crystal	space group	system	functional	remark	result	expt.
indium gallium phosphide (In$_{3}$GaP$_{4}$)	Pmmm, #47	pressurized to 1.5 GPa	PW91	-	computed band gap E$_{g}$ 0.00 eV	In0.75Ga0.25P (P63mc): band gap = 1.6 eV (nanostructure, 10 K, photoluminescence assigned to band-to-band emission)
Ga$_{2}$SeS	P3m1, #156	under uniaxial strain of -1% in the [1$\bar{1}$00] direction	HSE06@PBE	-	computed band gap E$_{g}$ 1.89 eV	-
scandium indium nitride (ScInN$_{2}$)	Pna2$_{1}$, #33	-	LDA	-	volume 14.4 Å³/atom	-
lanthanum aluminum lutetium oxide (La$_{2}$AlLuO$_{6}$)	Pm, #6	-	GGA-PBE	doubtful	harmonic mean of the directional hole effective masses 2.646 mₑ	-
CaMnO3	I4/mcm	-	vdW-DF-cx	-	largest atomic spin magnetic moment 2.496 μB	CaMnO3 (orthorhombic perovskite, Pnma): ordered moment = 2.75 μB (for Mn)
Ir$_{3}$Ni$_{3}$GeSi$_{2}$	P$\bar{6}$, #174	ε$_{biax}$ = -1.5% in the (0001) plane	GGA-PBE	-	a-axis lattice constant 5.918 angstrom; lattice constant c 3.757 angstrom; calculated density 12.84 g cm⁻³; mean distance to the closest neighbouring atom 2.325 angstrom; shortest Ir–neighbor distance in the first coordination shell 2.407 angstrom; longest Ir bond length in the first coordination shell 2.969 angstrom	-
Cs$_{4}$SnTeS$_{3}$	R3m, #160	-	LDA	-	computed band gap E$_{g}$ 1.63 eV	-
KSrCO$_{3}$F	P$\bar{6}$m2, #187	under uniaxial strain of +0.75% in the [0001] direction	GGA-PBE	-	m$_{e}$* 0.62 mₑ	-
tin lead germanide (SnPbGe$_{2}$)	R3m, #160	-	LAK	-	density of electronic states g(E) within roughly 0.2 eV on either side of the Fermi level 0.091 states/eV per atom	-
SnSi$_{5}$Ge$_{6}$	Pm, #6	under uniaxial strain of -1.6% in the [100] direction	GLLB-SC	-	m$_{e}$* 0.27 mₑ	-
TiO$_{2}$ (titanium dioxide)	Pnma, #62	-	GGA-PBE	-	ΔE$_{f}$ -3.02 eV atom⁻¹	TiO2 (phase not stated): formation enthalpy = -939.7 kJ/mol (298.15 K)
cobalt nickel silicide (CoNi$_{2}$Si$_{6}$)	Immm, #71	-1.5% biaxial strain in (001), no Poisson relaxation	MACE-MPA-0 (machine-learned potential)	-	strain energy 8.399 meV per atom; ⟨σ$_{∥}$⟩ (tension positive) -7.151 GPa	-